DFT results

GGA-PBEsol predicts that a (110)-oriented L10 PtPd surface (13.6 Å thin film) has a work function of 5.54 eV.
WC predicts that a (100) slab of ruthenium dioxide (RuO2) (P4_2/mnm) (11.2 Å thin film) has a work function of 5.66 eV. As measured, RuO2 (P42/mnm) has a work function of 5 eV.
LDA predicts that a (110) slab of aluminum antimonide (AlSb) (Cmcm) (8.4 Å thin film) has a work function of 4.96 eV. As measured, AlSb (F-43m) has a work function of 4.86 eV ((110) face).
r2SCAN+D4 predicts that a (001)-oriented rock-salt lanthanum antimonide surface (Fm-3m) (9.8 Å thin film) has a work function of 3.82 eV.